{"formula": "YTiMoIr2", "sg": "I-4m2, No. 119", "xc": "HSE03", "cell volume per atom [Å3/atom]": 19.1}
{"formula": "CrMoN2", "sg": "P4/mmm", "xc": "DFT (PBEsol)", "cell volume per atom [Å3/atom]": 9.3}
{"formula": "K2SnAs2", "sg": "Ibam, No. 72", "case": "-0.8% uniaxial strain along [010]", "xc": "CHGNet 0.3.0+D3(BJ) (machine-learned potential)", "cell volume per atom [Å3/atom]": 31.3}
{"formula": "Al2SSe2", "sg": "Cc, No. 9", "case": "+0.5% uniaxial strain along [001]", "xc": "DFT (PBEsol)", "cell volume per atom [Å3/atom]": 23.7}
{"formula": "Cs2YScS4", "sg": "P-3m1", "xc": "DFT (r2SCAN)", "cell volume per atom [Å3/atom]": 27.6}
{"formula": "Zr3ReAl3Si2", "sg": "P-62m, No. 189", "xc": "r2SCAN+rVV10", "cell volume per atom [Å3/atom]": 17.2}
{"formula": "In3Ga4Sb3As4", "sg": "R3m", "xc": "PET-MAD-S 1.6 (machine-learned potential)", "cell volume per atom [Å3/atom]": 27.8}
{"formula": "AuCu4Ni2", "sg": "P-1, No. 2", "xc": "DFT (r2SCAN)", "cell volume per atom [Å3/atom]": 12.0}
{"formula": "MgCd2Sc6Ga3", "sg": "C2/m", "xc": "DFT (r2SCAN)", "cell volume per atom [Å3/atom]": 20.3}
{"formula": "MgGa2SiAs4", "sg": "Aem2, No. 39", "xc": "PET-OMAD-S (machine-learned potential)", "cell volume per atom [Å3/atom]": 23.1}
{"formula": "KBe2F5", "sg": "C2, No. 5", "xc": "DFT (PBEsol)", "cell volume per atom [Å3/atom]": 13.4}
{"formula": "In7GaSb5As3", "sg": "P3m1, No. 156", "case": "at 8 GPa", "xc": "MACE-MPA-0+D3(BJ) (machine-learned potential)", "cell volume per atom [Å3/atom]": 28.0}
{"formula": "L10 NiPt", "sg": "P4/mmm", "xc": "DFT (r2SCAN)", "cell volume per atom [Å3/atom]": 13.1}
{"formula": "elemental silicon (Si)", "sg": "P42/mnm, No. 136", "xc": "hybrid DFT (HSE06)", "cell volume per atom [Å3/atom]": 22.9, "experimental value": "Si (Fd-3m): volume 20.02 Å³/atom (298 K, diffraction)"}
{"formula": "Zr4P", "sg": "Pm-3m, No. 221", "xc": "DFT (PBEsol)", "cell volume per atom [Å3/atom]": 23.0}
{"formula": "ordered Ba0.8Ca0.2O", "sg": "I4/m, No. 87", "xc": "DFT (PBEsol)", "cell volume per atom [Å3/atom]": 19.2}
{"formula": "MnFeSi4", "sg": "P4/mmm, No. 123", "xc": "DFT (PBEsol)", "cell volume per atom [Å3/atom]": 12.4}
{"formula": "Ta7Fe", "sg": "Im-3m, No. 229", "xc": "HSE12s", "cell volume per atom [Å3/atom]": 17.2}
{"formula": "Ca2NiGe2", "sg": "C2/m", "xc": "DFT (r2SCAN)", "cell volume per atom [Å3/atom]": 20.7}
{"formula": "Cd3BeS2Te2", "sg": "Pm, No. 6", "xc": "DFT (PBEsol)", "cell volume per atom [Å3/atom]": 26.2}
{"formula": "lithium gallium disulfide (LiGaS2)", "sg": "I-42d, No. 122", "xc": "DFT (r2SCAN)", "cell volume per atom [Å3/atom]": 19.9, "experimental value": "LiGaS2 (Pna21): volume 19.90 Å³/atom (diffraction)"}
{"formula": "Nb3Au2", "sg": "I4/mmm", "case": "-1% biaxial strain in the (001) plane", "xc": "PET-OMAD-S (machine-learned potential)", "cell volume per atom [Å3/atom]": 17.1, "experimental value": "unstrained Nb3Au2 (I4/mmm): volume 17.34 Å³/atom (diffraction)"}
{"formula": "tetragonal TiIr", "case": "-2.4% uniaxial strain along [001]", "xc": "WC", "cell volume per atom [Å3/atom]": 14.6, "experimental value": "unstrained TiIr (P4/mmm): volume 15.21 Å³/atom (diffraction)"}
{"formula": "ordered Mo0.75W0.25O3", "sg": "Cm, No. 8", "xc": "r2SCAN+rVV10", "cell volume per atom [Å3/atom]": 12.3}